{"formula": "Ba2O12V3Zr2", "sg": "R-3", "xc": "DFT-PBEsol", "net magnetic moment μ [μB per atom]": 0.16}
{"formula": "CdMn2Te3", "sg": "P3m1", "xc": "DFT-PBEsol", "net magnetic moment μ [μB per atom]": 0.00}
{"formula": "NiPd", "sg": "R-3m", "xc": "LDA (VWN)", "net magnetic moment μ [μB per atom]": 0.48}
{"formula": "Co2Cs4O5", "sg": "C2/c", "xc": "PBE+U", "net magnetic moment μ [μB per atom]": 0.00}
{"formula": "half-Heusler MnPtSn", "sg": "F-43m", "case": "12 GPa", "xc": "DFT-PBEsol", "net magnetic moment μ [μB per atom]": 1.09, "measured": "MnPtSn (F-43m) at ambient pressure: net moment = 1.14 μB/atom"}
{"formula": "VSnTe4", "sg": "P2/m", "xc": "DFT-PBE", "remark": "not the ground state; doubtful: the run may have ended in a false, metastable or unconverged electronic or spin state", "net magnetic moment μ [μB per atom]": 0.00}
{"formula": "CoCr4Li5O10", "sg": "R-3m", "xc": "DFT (r2SCAN)", "net magnetic moment μ [μB per atom]": 0.60}
{"formula": "C6GdRu12", "sg": "R-3m", "xc": "PBE+U", "net magnetic moment μ [μB per atom]": 0.37}
{"formula": "FeNi2ZnAl2", "sg": "Pm", "case": "+1% uniaxial strain along [001]", "xc": "DFT-PBE", "net magnetic moment μ [μB per atom]": 0.06}
{"formula": "Se4V3", "sg": "C2/m", "xc": "DFT (LDA)", "net magnetic moment μ [μB per atom]": 0.25}
{"formula": "Ag3V", "sg": "Pm-3m", "case": "+0.5% axial strain in the [111] direction", "xc": "DFT-PBE", "net magnetic moment μ [μB per atom]": 0.90}
{"formula": "Fe2CS", "sg": "Pmc21", "xc": "DFT-PBEsol", "net magnetic moment μ [μB per atom]": 0.16}
{"formula": "Fe3SeTe2", "sg": "P4mm", "case": "+3% uniaxial strain along [100], other dimensions held", "xc": "PBE+D3(BJ)", "net magnetic moment μ [μB per atom]": 0.98}
{"formula": "F3LiMnO", "sg": "P21", "xc": "PBE+U", "net magnetic moment μ [μB per atom]": 0.50}
{"formula": "Fe2IrPd", "sg": "P4/mmm", "case": "ε_biax = -1.6% in the (001) plane", "xc": "DFT (r2SCAN)", "net magnetic moment μ [μB per atom]": 0.00}
{"formula": "AuMnSb", "sg": "F-43m", "xc": "vdW-DF-cx", "remark": "not the ground state", "net magnetic moment μ [μB per atom]": 1.54}
{"formula": "Cr2O9Re2", "sg": "Fdd2", "xc": "DFT (r2SCAN)", "net magnetic moment μ [μB per atom]": 0.00}
{"formula": "NiO", "sg": "P63mc", "case": "fixed ZnO cell", "xc": "revPBE", "net magnetic moment μ [μB per atom]": 0.99}
{"formula": "Cu2TiO4", "sg": "Fd-3m", "case": "at 10 GPa", "xc": "DFT-PBEsol", "net magnetic moment μ [μB per atom]": 0.29}
{"formula": "MnO8RuSr4", "sg": "Cmmm", "xc": "DFT (r2SCAN)", "net magnetic moment μ [μB per atom]": 0.07}
{"formula": "BaCaO6Ru2", "sg": "P4/mmm", "case": "fixed BaCaSn2O6 cell", "xc": "DFT-PBEsol", "net magnetic moment μ [μB per atom]": 0.40}
{"formula": "Ni", "case": "initial structure: fcc", "xc": "DFT-PBE", "net magnetic moment μ [μB per atom]": 0.66, "measured": "saturation moment per atom = 0.606 μB (extrapolated to 0 K)"}
{"formula": "FePd", "sg": "P63/mmc", "case": "ε_biax = +1% in the (0001) plane", "xc": "DFT-PBEsol", "net magnetic moment μ [μB per atom]": 1.59, "measured": "unstrained Fe0.5Pd0.5 (alloy, Fm-3m): saturation moment per atom = 1.586 μB"}
{"formula": "MnMoNi2", "sg": "P4/mmm", "xc": "DFT-PBE", "remark": "not the ground state", "net magnetic moment μ [μB per atom]": 1.00}
{"formula": "LaRuFe2O6", "sg": "R3", "xc": "DFT-PBEsol", "net magnetic moment μ [μB per atom]": 0.10}
{"formula": "AlMn", "sg": "P4/mmm", "xc": "DFT-PBE", "remark": "not the ground state", "net magnetic moment μ [μB per atom]": 0.00}
{"formula": "cubic perovskite BiFeO3", "xc": "DFT-PBEsol", "net magnetic moment μ [μB per atom]": 0.54, "measured": "BiFeO3 (perovskite): saturation moment per atom = 0.01 μB (in a saturating field, 5 K, weak ferromagnetism of canted antiferromagnet, epitaxial film, SQUID magnetometry)"}
{"formula": "CuGaInO4", "sg": "Imma", "xc": "DFT-PBE", "net magnetic moment μ [μB per atom]": 0.14}
{"formula": "full-Heusler FeNi2Si", "xc": "DFT-PBE", "net magnetic moment μ [μB per atom]": 0.77}
{"formula": "VWO5", "sg": "Pnma", "xc": "PBE+U", "net magnetic moment μ [μB per atom]": 0.14}
{"formula": "CoRh", "sg": "P-6m2", "xc": "DFT-PBEsol", "net magnetic moment μ [μB per atom]": 1.21}
{"formula": "FeHSe2", "sg": "Pnnm", "xc": "DFT (LDA)", "net magnetic moment μ [μB per atom]": 0.16}